Calculated properties

| formula | space group | case | expt. | method | remark | result |
|---|---|---|---|---|---|---|
| AuCu3-type ScIn$_3$ | Pm$\bar{3}$m | - | - | DFT-r2SCAN | - | near-Fermi-level density of states (DOS, window half-width ≈ 0.2 eV) 0.459 states/eV per atom |
| Li$_2$CuP | P6$_3$/mmc | - | - | rSCAN | - | near-Fermi-level density of states (DOS, window half-width ≈ 0.2 eV) 0.083 states/eV per atom |
| BaLi$_5$ | P6/mmm | - | - | DFT-PBE | - | near-Fermi-level density of states (DOS, window half-width ≈ 0.2 eV) 0.834 states/eV per atom; G$_H$ 5.20 GPa; Hill Young's modulus E$_H$ 13.58 GPa; elastic constant C$_{11}$ 19.13 GPa; elastic constant C$_{12}$ 7.78 GPa; elastic constant C$_{13}$ 8.44 GPa |
| CsCl-type SrCd | - | - | - | RPBE | - | near-Fermi-level density of states (DOS, window half-width ≈ 0.2 eV) 0.670 states/eV per atom; mean magnitude of the group velocity on the Fermi surface 6.072 10⁵ m/s |
| TaWTi2 | Fm-3m | - | - | DFT-PBE | - | near-Fermi-level density of states (DOS, window half-width ≈ 0.2 eV) 1.763 states/eV per atom; mean magnitude of the group velocity on the Fermi surface 4.044 10⁵ m/s |
| B1 tantalum carbide | - | +2.4% strain applied along the [001] axis | unstrained TaC (Fm-3m): plasma energy 7.9 eV (fit to optical phase data) | DFT-r2SCAN | - | near-Fermi-level density of states (DOS, window half-width ≈ 0.2 eV) 0.307 states/eV per atom; mean magnitude of the group velocity on the Fermi surface 9.830 10⁵ m/s; free-carrier plasma energy averaged over all directions 8.324 eV; unscreened plasma energy in the basal plane 8.401 eV; c-axis Drude plasma frequency 8.167 eV; directionally averaged resistivity–mean free path product 7.112 10⁻¹⁶ Ω m² |
| TiAg$_2$In | Fm$\bar{3}$m | - | - | DFT (LDA) | - | near-Fermi-level density of states (DOS, window half-width ≈ 0.2 eV) 0.571 states/eV per atom; mean magnitude of the group velocity on the Fermi surface 3.865 10⁵ m/s; G$_H$ 28.37 GPa; Hill Young's modulus E$_H$ 79.52 GPa; elastic constant C$_{11}$ 137.9 GPa; elastic constant C$_{12}$ 133.1 GPa |
| LiGa$_2$Ge | Fm$\bar{3}$m | - | - | WC | - | near-Fermi-level density of states (DOS, window half-width ≈ 0.2 eV) 0.590 states/eV per atom |
| Rh$_3$Sn$_2$S$_2$ | R$\bar{3}$m | in the Ni$_3$Sn$_2$S$_2$ lattice | - | DFT-r2SCAN | - | near-Fermi-level density of states (DOS, window half-width ≈ 0.2 eV) 0.525 states/eV per atom |
| Zr$_2$Ir | I4/mcm | - | - | DFT (LDA) | - | near-Fermi-level density of states (DOS, window half-width ≈ 0.2 eV) 1.191 states/eV per atom |
| fluorite-type PtSn2 | Fm-3m | - | - | DFT (LDA) | - | near-Fermi-level density of states (DOS, window half-width ≈ 0.2 eV) 0.352 states/eV per atom; mean magnitude of the group velocity on the Fermi surface 8.823 10⁵ m/s |
| WRu$_2$In | Fm$\bar{3}$m | - | - | DFT-PBE | - | near-Fermi-level density of states (DOS, window half-width ≈ 0.2 eV) 1.243 states/eV per atom; mean magnitude of the group velocity on the Fermi surface 2.048 10⁵ m/s |
| PdAuSnSb | P3m1 | - | - | DFT-r2SCAN | - | near-Fermi-level density of states (DOS, window half-width ≈ 0.2 eV) 0.369 states/eV per atom; mean magnitude of the group velocity on the Fermi surface 9.091 10⁵ m/s; G$_H$ 29.30 GPa; Hill Young's modulus E$_H$ 80.09 GPa; elastic constant C$_{11}$ 133.6 GPa; elastic constant C$_{12}$ 90.27 GPa |
| TaNbMo$_2$ | Cmm2 | - | - | revPBE | - | near-Fermi-level density of states (DOS, window half-width ≈ 0.2 eV) 0.658 states/eV per atom; mean magnitude of the group velocity on the Fermi surface 6.112 10⁵ m/s |
| HfTiN$_2$ | P$\bar{6}$m2 | in the HfZrN$_2$ lattice | - | DFT-PBEsol | - | near-Fermi-level density of states (DOS, window half-width ≈ 0.2 eV) 0.315 states/eV per atom; free-carrier plasma energy averaged over all directions 3.832 eV; unscreened plasma energy in the basal plane 2.950 eV; c-axis Drude plasma frequency 5.162 eV; directionally averaged resistivity–mean free path product 15.98 10⁻¹⁶ Ω m²; product of resistivity and electron mean free path in the ab plane 26.20 10⁻¹⁶ Ω m² |
| TaMo | Cmmm | - | - | DFT-PBE | - | near-Fermi-level density of states (DOS, window half-width ≈ 0.2 eV) 0.722 states/eV per atom; mean magnitude of the group velocity on the Fermi surface 6.488 10⁵ m/s |
| rock-salt scandium monoselenide | Fm$\bar{3}$m | +0.75% strain applied along the [110] axis | - | DFT-PBE | - | near-Fermi-level density of states (DOS, window half-width ≈ 0.2 eV) 0.643 states/eV per atom; mean magnitude of the group velocity on the Fermi surface 6.228 10⁵ m/s; free-carrier plasma energy averaged over all directions 5.802 eV; directionally averaged resistivity–mean free path product 9.706 10⁻¹⁶ Ω m²; strain energy per atom 0.255 meV atom⁻¹; tension-positive uniaxial stress 0.557 GPa |
| Sm-type lithium | - | sheared by +1.12% between the [11$\bar{2}$0] and [0001] axes | - | AM05 | - | near-Fermi-level density of states (DOS, window half-width ≈ 0.2 eV) 0.502 states/eV per atom; mean magnitude of the group velocity on the Fermi surface 7.710 10⁵ m/s |
| Ti2Ag | I4/mmm | - | - | DFT-PBEsol | - | near-Fermi-level density of states (DOS, window half-width ≈ 0.2 eV) 0.700 states/eV per atom; mean magnitude of the group velocity on the Fermi surface 3.387 10⁵ m/s; free-carrier plasma energy averaged over all directions 3.988 eV; unscreened plasma energy in the basal plane 3.678 eV; c-axis Drude plasma frequency 4.544 eV; directionally averaged resistivity–mean free path product 13.31 10⁻¹⁶ Ω m² |
| Mo$_2$Al$_3$ | I4/mmm | - | - | LDA (VWN) | - | near-Fermi-level density of states (DOS, window half-width ≈ 0.2 eV) 0.557 states/eV per atom |
| bcc barium | - | under 4.5 GPa | - | DFT (LDA) | doubtful | near-Fermi-level density of states (DOS, window half-width ≈ 0.2 eV) 0.952 states/eV per atom |
| MoCoAgCu | F$\bar{4}$3m | - | - | revPBE | - | near-Fermi-level density of states (DOS, window half-width ≈ 0.2 eV) 1.016 states/eV per atom; mean magnitude of the group velocity on the Fermi surface 2.008 10⁵ m/s; spin polarization near E$_F$ -61.56 %; maximum site-projected spin moment 0.913 μB |
| Ag2In3 | P-3m1 | on the lattice of Pd2In3 | - | DFT-r2SCAN | - | near-Fermi-level density of states (DOS, window half-width ≈ 0.2 eV) 0.346 states/eV per atom; free-carrier plasma energy averaged over all directions 7.612 eV; unscreened plasma energy in the basal plane 7.704 eV; c-axis Drude plasma frequency 7.426 eV; directionally averaged resistivity–mean free path product 10.16 10⁻¹⁶ Ω m²; product of resistivity and electron mean free path in the ab plane 10.06 10⁻¹⁶ Ω m² |
| L12 ScPt3 | Pm-3m | +3% uniaxial strain along [001] | - | DFT-PBEsol | - | near-Fermi-level density of states (DOS, window half-width ≈ 0.2 eV) 0.680 states/eV per atom; mean magnitude of the group velocity on the Fermi surface 3.858 10⁵ m/s; free-carrier plasma energy averaged over all directions 4.801 eV; unscreened plasma energy in the basal plane 4.849 eV; c-axis Drude plasma frequency 4.701 eV; directionally averaged resistivity–mean free path product 10.19 10⁻¹⁶ Ω m² |